First-principles data

A-type Y2O3 (P-3m1), +3% shear strain between [11-20] and [0001] by PBEsol -> computed smallest direct gap 4.493 eV; vs experimental value: unstrained Y2O3 (Ia-3): band gap = 5.6 eV (approximate value)
NbTiSe₃Te (P3m1, #156), +1.5% (0001) biaxial strain, out-of-plane dimension fixed by LDA -> density of states within about 0.2 eV of the Fermi energy 0.964 states/eV per atom
Ag₂SnBr₄Cl₂ (I4/mmm, #139) by PBEsol -> density ρ 5.181 g/cm3, mean nearest-neighbour distance 2.695 angstrom, lattice constant a 7.683 angstrom, cell length c 7.872 angstrom, Ag-site bond length averaged over the 12 nearest neighbours 3.525 angstrom
Hf₃ZrNb₂N₆ (P3m1, #156) by PET-OMat-S (machine-learned potential) -> atomic volume 11.5 Å³/atom
Zr₂S₃Te (Pmn2₁, #31) by rev-vdW-DF2 -> atomic volume 24.6 Å³/atom
Mg₂PI (P3m1, #156) by RPBE+D3 -> atomic volume 25.2 Å³/atom
InCr₂SbO₆ (R3, #146) by PBE+U -> formation enthalpy -2.01 eV atom⁻¹
Li₂CdSnGa₂ (R3m, #160) by MACE-MPA-0 (machine-learned potential) -> c44 15.74 GPa, polycrystalline Poisson's ratio ν (Hill average) 0.290, longitudinal wave velocity of the polycrystalline aggregate 3.436 km s⁻¹, S-wave velocity of the polycrystalline material 1.867 km s⁻¹, θD from the mean sound velocity 222.7 K
half-Heusler LiMgP by GW (G₀W₀@PBEsol) -> computed energy band gap 2.36 eV; vs experimental value: band gap = 2.3 eV (cubic MgAgAs type (C1b, half-Heusler), powder, 300 K, UV-Vis diffuse reflectance)
Sn₅Ge₃O₈ (Imm2, #44), +2.25% (001) biaxial strain, out-of-plane dimension fixed by r2SCAN -> computed energy band gap 0.84 eV
WMoO₆, atomically thin sheet, uniaxial ε = -2.4% along the shortest lattice translation by HSE06@PBE (remark: doubtful) -> conduction band minimum below the vacuum level 6.27 eV
10H-ZnS, uniaxial ε_[11-20] = -1.5%, ε⊥ = 0 by PBEsol -> direction-averaged hole mass mh (harmonic mean) 0.430 m_0; vs experimental value: unstrained ZnS (phase not stated): hole mass = 0.57 m_e (weighted average)
CdInGaSe₄ (I-4, #82), (110) biaxial strain, ε = -3% by r2SCAN -> atomic volume 26.3 Å³/atom
AlAsO₄ (P3₁21, #152), (0001) biaxial strain, ε = +1.5% by PBEsol -> εzz (z normal to the (0001) plane) -0.570 %
YCd4PO4 (P4/mmm), +1.6% biaxial strain in the (001) plane by LDA (remark: doubtful: the k-mesh, or the interpolation on it, may be too coarse) -> total DOS at the Fermi energy 0.013 states/eV per atom
diamond cubic Si (Fd-3m) by GW (G₀W₀@PBE) -> computed energy band gap 1.16 eV; vs experimental value: band gap = 1.1 eV (diamond structure, 0 K)
CdI₂, atomically thin sheet by PBEsol -> lowest zone-center optical phonon frequency (negative if imaginary) 29.77 cm-1
CoNiGeSi (Pmn2₁, #31) by PBE -> atomic volume 12.7 Å³/atom
Sn₅Se₂Te₃ (R-3m, #166) by PET-OMat-S (machine-learned potential) -> compression modulus 40 GPa
AlP₂N₃ (C2/m, #12) by rev-vdW-DF2 -> computed energy band gap 0.00 eV
CrTi₆C₄Ge (P-6m2, #187) by PBEsol (remark: doubtful: the run may have ended in a false, metastable or unconverged electronic or spin state) -> density of states within about 0.4 eV of the Fermi energy 0.620 states/eV per atom, maximum atom-resolved spin moment 0.000 Bohr magnetons
Hf₄CP₄ (I4/mmm, #139), (001) biaxial strain, ε = -1.2% by PBEsol -> εzz (z normal to the (001) plane) 1.538 %
Ti₂PdZn (P4/mmm, #123) by SCAN -> density of states within about 0.2 eV of the Fermi energy 0.940 states/eV per atom, average Fermi velocity 2.893 10⁵ m/s
NbWS4, sheet, +1.6% biaxial strain in its plane by r2SCAN -> density of states within about 0.2 eV of the Fermi energy 0.370 states/eV per atom, strain energy per atom 8.338 meV/atom, average in-plane stress σ2D (+ tensile, − compressive) 2.558 N/m